KRbB2Br8 [R-3]; r²SCAN+rVV10; mean atomic volume: 30 A^3/atom
Cs2Np2PO4F7 [P21/c]; DFT (r2SCAN); mean atomic volume: 16 A^3/atom
HfMoGe [Pnma]; DFT (r2SCAN); mean atomic volume: 17 A^3/atom
YbRbP4O12 [P21/c]; DFT (r2SCAN); mean atomic volume: 13 A^3/atom [observed: volume 13.08 Å³/atom (296 K, diffraction)]
CeNpPO [Cmc21]; r²SCAN+rVV10; mean atomic volume: 23 A^3/atom
La10Si17 [Imm2]; DFT (r2SCAN); mean atomic volume: 23 A^3/atom
yttrium zinc germanide (Y2ZnGe) [P21/m]; DFT (r2SCAN); mean atomic volume: 23 A^3/atom
TlSrF5 [C2/c]; DFT (r2SCAN); mean atomic volume: 19 A^3/atom
bismuth indium ruthenium oxide (BiIn2RuO8) [Cmmm]; DFT (r2SCAN); mean atomic volume: 13 A^3/atom
Y-Co-Bi compound Y5Co2Bi [I4/mcm]; DFT (r2SCAN); mean atomic volume: 25 A^3/atom
Li3MnV(PO4)2F2 [P-1]; r²SCAN+U; mean atomic volume: 11 A^3/atom
Ta-Co-Ru-Zn compound TaCoRuZn [F-43m]; DFT (r2SCAN); mean atomic volume: 14 A^3/atom